According to MACE-MPA-0 (machine-learned potential), Au2 Sb2 Sn1 (R-3m) ((0001)-plane biaxial strain: +3%) has an energy relative to the unstrained cell of 5.455 meV/atom and a mean in-plane stress, positive in tension of 1.197 GPa.
According to DFT-LDA, C1 O3 Pb1 (Pmmn) (P = 4 GPa) has a volume of 11.0 Å³/atom. Experiment gives C1 O3 Pb1 (Pnma) at ambient pressure a volume of 13.54 Å³/atom (diffraction).